Calculated properties

compound	space group	system	functional	remark	result	experiment
zincblende copper(I) chloride	No. 216	biaxial ε∥ = +1.5%, (110) plane	CHGNet 0.3.0+D3(BJ) (machine-learned potential)	-	E_strained − E_unstrained 2.063 meV/atom; avg. in-plane stress (+ = tension) 0.922 GPa	-
LiAuSb	P4/nmm	-	PET-OMAD-S (machine-learned potential)	-	V/N 22 Å³/atom	-
HfNbTi2O8	No. 35	ε_[100] = -1%, uniaxial	PBEsol	-	unit-cell parameter a 6.552 Å; b 6.685 Å; c 6.104 Å; D_calc 6.150 g/cm³; average nearest-neighbor distance 1.974 Å; d_min(O–first shell) 1.931 Å	-
Na2TaNbO6	No. 146	biaxial ε∥ = -3%, (0001) plane	PBE	-	theoretical minimum vertical band gap 2.984 eV	-
MgZn5S6	No. 8	P = 6 GPa	PBE	-	V/N 19 Å³/atom	-
PdPt3	No. 47	-	PET-OMat-S (machine-learned potential)	without LO-TO splitting	highest phonon wavenumber at q = 0 (without LO–TO splitting) 192 cm^-1	-
Pt3In3Sn2	No. 25	-	PBE	doubtful: the k-mesh, or the interpolation on it, may be too coarse	unit-cell parameter a 3.026 Å; b 8.622 Å; c 7.089 Å; D_calc 10.48 g/cm³; average nearest-neighbor distance 2.795 Å; d_min(In–first shell) 2.773 Å	-
Ga2AlPAs2	No. 119	-	r2SCAN	-	V/N 22 Å³/atom	-
SnSi2Ge3	P3m1	+3% biaxial strain in the (0001) plane	GFN1-xTB (tight binding)	-	V/N 26 Å³/atom	-
RuNi3Ge3Si	Pm	+1.2% biaxial strain in the (001) plane	PBEsol	-	V/N 13 Å³/atom	-
Au2CuIn3Sn6	No. 156	biaxial ε∥ = +0.8%, (0001) plane	PET-OMat-S (machine-learned potential)	-	E_strained − E_unstrained 0.465 meV/atom; avg. in-plane stress (+ = tension) 0.349 GPa	-
CaF2-type iron disilicide	-	-	PBE	-	bulk modulus K 173 GPa	FeSi2 (Cmce): bulk modulus 243.5 GPa
WRuP2I2	No. 187	-	rev-vdW-DF2	-	V/N 20 Å³/atom	-
W3PtSi5	No. 44	-	TPSS	-	near-Fermi-level density of states (DOS, window half-width ≈ 0.2 eV) 0.504 states/eV per atom	-
FePt3	No. 123	-	AM05	-	net spin moment 0.0 μB per atom	Fe0.25Pt0.75 (alloy, Fm-3m): saturation moment per atom 0.94 μB (4.2 K, magnetization)
L12 triiron aluminide	-	-	WC	-	net spin moment 1.7 μB per atom	Fe3Al (Fm-3m): saturation moment per atom 1.3 μB
BaSrZrTiO6	Pmm2	-	PBE	-	longest Ba bond length in the first coordination shell 3.033 Å	-
B4 zinc oxide	-	-	Tersoff (force field)	-	modulus of rigidity (Hill average) 47.50 GPa; polycrystalline Young's modulus (Hill) 128.5 GPa; elastic stiffness constant C11 212.4 GPa; elastic stiffness constant C12 116.3 GPa; elastic stiffness constant C13 108.7 GPa; elastic stiffness constant C33 219.7 GPa	shear modulus 45 GPa (hexagonal, 293 K, polycrystal average from single-crystal data), Young's modulus 122 GPa (hexagonal, 293 K, polycrystal average from single-crystal data), C11 209 GPa (single crystal), C12 121.1 GPa (single crystal, 300 K), C13 105.1 GPa (zincite, single crystal, 298 K), C33 209 GPa (hexagonal 6 mm, single crystal, 298 K)
Zn2SSe	No. 115	+3% biaxial strain in (100), no Poisson relaxation	PBEsol	-	theoretical band gap 1.2 eV	-
Cd5S4Se	Cm	+1% biaxial strain in the (010) plane	AM05	-	theoretical band gap 1.0 eV	-
AgCuGa2Se4	No. 82	P = 3 GPa	PBEsol	-	V/N 22 Å³/atom	-
Mg2SnSiN4	No. 82	biaxial ε∥ = -3%, (100) plane	PBEsol	-	hole conductivity effective mass (directional harmonic mean) 0.979 mₑ; E_strained − E_unstrained 16.30 meV/atom; avg. in-plane stress (+ = tension) -7.356 GPa	-
AlB2-type HfB2	P6/mmm	-	r2SCAN	-	V/N 10 Å³/atom	volume 9.90 Å³/atom (diffraction)
Ga3AlP3As	No. 8	-	GFN1-xTB (tight binding)	-	V/N 22 Å³/atom	-
CoPtAl2	P4/mmm	-1% biaxial strain in the (001) plane	r2SCAN	-	theoretical band gap 0.0 eV	-
InSbSeTe2	-	sheet	WC	doubtful: it includes the strain energy of another functional's geometry	formation enthalpy -0.2 eV per atom	-
rutile HfO2	P42/mnm	-	PBE	-	elastic stiffness constant C33 466.5 GPa; elastic stiffness constant C44 104.2 GPa	-
magnesium	No. 12	-	PBEsol	-	D_calc 1.790 g/cm³; average nearest-neighbor distance 3.149 Å; unit-cell parameter a 5.523 Å; b 3.149 Å; c 8.005 Å; β angle of the conventional unit cell 103.7 degrees	Mg (HCP, P63/mmc): density 1.74 g/cm³ (298 K)
Cd2ZnS2Se	No. 44	biaxial ε∥ = -1.6%, (010) plane	PBE	-	lowest ω_opt(Γ) (< 0 if imaginary) 46.37 cm^-1	-
CrZn3As2Cl2	No. 35	-	PBEsol	-	unit-cell parameter a 8.017 Å; b 8.839 Å; c 4.430 Å; D_calc 4.961 g/cm³; average nearest-neighbor distance 2.427 Å; d_min(Cr–first shell) 2.438 Å	-
Li2PdH4	No. 139	-	PBE	without LO-TO splitting	highest phonon wavenumber at q = 0 (without LO–TO splitting) 1883 cm^-1	-
Si3Ge2Sn	No. 44	ε_[100] = -0.8%, uniaxial	PBEsol	-	unit-cell parameter a 4.031 Å; b 3.998 Å; c 17.16 Å; D_calc 4.181 g/cm³; average nearest-neighbor distance 2.431 Å; d_min(Si–first shell) 2.389 Å	-